Calculated properties

formula & space group & system & method & remark & result & experiment \\
\hline
BaMg4Ge3 & P4/mmm & neutral Mg-on-Ge antisite (8-fold site), 32-atom cell & optB86b-vdW & - & DOS within ~0.4 eV of EF 0.244 states/eV per atom & - \\
La2Co2GeSi & P4mm & - & r²SCAN & - & DOS within ~0.4 eV of EF 0.669 states/eV per atom; spin polarisation near the Fermi level 4.77 %; maximum site-projected spin moment 0.736 μB & - \\
IrPt3 & Pm-3m & (111) facet, 13.5 Å film & HSE & - & workfunction 5.71 eV & - \\
Zr4CN2 & Imma & - & GGA-PBEsol & - & DOS within ~0.4 eV of EF 0.325 states/eV per atom; alloy formation enthalpy from the Cmmm parent compounds Zr4N3 and Zr4C3 -17.12 meV atom⁻¹ & - \\
Sn4GeSSe9 & Cm & - & r2SCAN+D3(BJ)+SOC & - & calculated Eg 0.62 eV & - \\
V2HfTa2C5 & R3m & B_C (next to 3 Hf and 3 Ta), 1 in 20 & DFT-LDA & doubtful: it includes the strain energy of another functional's geometry & energy of substitution 0.76 eV & - \\
MAX-phase Hf2AlC & - & (10-10) facet, 14.0 Å film & r²SCAN & - & surface energy γ 2.58 J m-2 & - \\
Ba3Zn4Ge2 & C2/m & B_i^{0}, 27-atom cell & r²SCAN & - & largest displacement magnitude among host-lattice atoms 0.581 Å & - \\
Zr2Co2Au & P4/mbm & neutral Co vacancy, 30-atom cell & GGA-PBEsol & - & DOS within ~0.4 eV of EF 0.935 states/eV per atom & - \\
K2AgAuS2 & C2/m & - & LAK & doubtful: it includes the strain energy of another functional's geometry & E_form -0.94 eV atom⁻¹ & - \\
ScSb5Se3Te6 & P1 & neutral Sc-on-Sb antisite (site 2 of 5), 30-atom cell & HISS+SOC & - & calculated width of the largest electronic gap close to EF 0.959 eV; calculated E_LUMO − E_HOMO 0.959 eV & - \\
CaCuO2 & P4/mmm & W substituting for Ca, 12.5% W & r2SCAN+SOC & - & DOS within ~0.4 eV of EF 0.303 states/eV per atom & - \\
Hf3Zr2S6Te4 & P1 & V_Te^{0} (site 3 of 4), 30-atom cell & HSE06+D3(BJ) & - & DOS within ~0.4 eV of EF 0.321 states/eV per atom & - \\
Co6Cu & C2/m & - & r²SCAN & - & longitudinal wave speed cL in a polycrystal 6.035 km s⁻¹; transverse elastic wave velocity in the polycrystal 3.219 km s⁻¹; Debye temperature from elastic constants 482.9 K & - \\
Ti2TaNbCo12 & P4/mmm & Nb_Ti^{0}, 32-atom cell, from the pure elements & PET-OMat-S (machine-learned potential) & - & ΔEf 0.50 eV & - \\
CdCo2F6 & P-31m & (10-10) surface, 9.0 Å film & MACE-MPA-0 (machine-learned potential) & - & surface energy γ 0.62 J m-2 & - \\
Sc2Pt8As & P4/mmm & - & GGA-PBEsol & - & DOS within ~0.4 eV of EF 0.411 states/eV per atom & - \\
Sr4Zn2AlSi5 & P-6m2 & V_Si^{0} (site 2 of 4), 36-atom cell & TASK & - & DOS within ~0.4 eV of EF 0.222 states/eV per atom & - \\
2H delafossite silver aluminate & - & vanadium incorporated on the aluminum sublattice, 1 in 8 & AM05 & - & calculated width of the largest electronic gap close to EF 1.292 eV; calculated E_LUMO − E_HOMO 0.000 eV & undoped AgAlO2 (Pna21): band gap = 2.8 eV (powder) \\
Sc2Au3In & P-3m1 & (10-10) surface, 4.1 Å film & PET-OMat-S (machine-learned potential) & - & surface energy γ 1.04 J m-2 & - \\
YNb2O6 & C2/m & - & GGA-PBEsol & - & DOS within ~0.2 eV of EF 0.490 states/eV per atom; modulus of rigidity (Hill average) 49.81 GPa; aggregate Young's modulus Y (VRH) 133.0 GPa; Poisson's ratio νH in the Hill approximation 0.335; longitudinal wave speed cL in a polycrystal 6.269 km s⁻¹; transverse elastic wave velocity in the polycrystal 3.126 km s⁻¹ & - \\
Mg4YAu5 & P4/mmm & Zn substituting for Au (site 1 of 3), 1 in 20 & r²SCAN & doubtful: the k-mesh, or the interpolation on it, may be too coarse & lattice constant a 3.337 Å; unit-cell edge length c 16.69 Å & - \\
PdCuAsO & P4/nmm & V_Pd^{0}, 32-atom cell & PBEsol+DMFT & - & highest long-lived on-site d-electron moment in the paramagnetic (PM) phase 0.391 μB; highest instantaneous on-site magnetic moment of the d electrons 0.846 μB & - \\
Cs4CrTe4 & I-42m & - & GGA-PBEsol & - & E_form -0.71 eV atom⁻¹ & - \\
Zn4SSe2Te & R3m & (11-20) facet, 4.0 Å film & GGA-PBEsol & - & valence band maximum below the vacuum level 5.73 eV & - \\
LaH2I & P-3m1 & - & HSE06+D3 & - & calculated width of the largest electronic gap close to EF 2.985 eV; calculated E_LUMO − E_HOMO 2.985 eV & - \\
Ga2Al3AsSb4 & Cm & (010) facet, 4.3 Å film & sX-LDA & - & electron affinity (EA) 3.87 eV & - \\
Nb6TeSe & Pm-3 & - & rSCAN & doubtful: it includes the strain energy of another functional's geometry & alloy formation enthalpy from the Pm-3n parent compounds Nb3Te and Nb3Se 18.70 meV atom⁻¹ & - \\
Ba3In2O5Se & P4/mmm & Ba_i^{0}, 33-atom cell, from the pure elements & HSE & doubtful: it includes the strain energy of another functional's geometry & ΔEf 5.06 eV & - \\
Fe5Ge & P-3m1 & (11-20) facet, 8.0 Å film & GGA-PBEsol & - & surface energy γ 2.45 J m-2 & - \\
Pt3Ag5 & P4/mmm & - & HSE & doubtful & DOS within ~0.4 eV of EF 0.548 states/eV per atom & - \\
TiCrAs & P-62m & (10-10) facet, 17.0 Å film & GGA-PBEsol & - & workfunction 4.21 eV & - \\